[hybrid DFT (HSE06)] CaZnOS (P63mc), -1.5% uniaxial strain along [11-20]: calculated band gap = 4.03 eV; vs lab value: unstrained CaZnOS (P63mc): band gap = 4.27 eV (powder, diffuse reflectance)
[evGW0@r2SCAN] NaOsF6 (R-3): calculated band gap = 6.34 eV
[hybrid DFT (HSE06)] MgYLu2O (P4/mmm), on the lattice of MgYSc2O: calculated band gap = 0.00 eV
[hybrid DFT (HSE06)] W3Ge5As (C2), on the lattice of Ta3Ge5As: calculated band gap = 0.00 eV
[rev-vdW-DF2] SrLi2GeS2Se2 (C2), +2% biaxial strain in the (001) plane, other dimensions held: calculated band gap = 1.63 eV
[hybrid DFT (HSE06)] ordered Cd0.75Hg0.25S (Cmmm): calculated band gap = 0.70 eV
[GAM] Al5N2P3 (R3m): calculated band gap = 0.43 eV
[TM] Nb3SeTe8 (C2/m): calculated band gap = 0.00 eV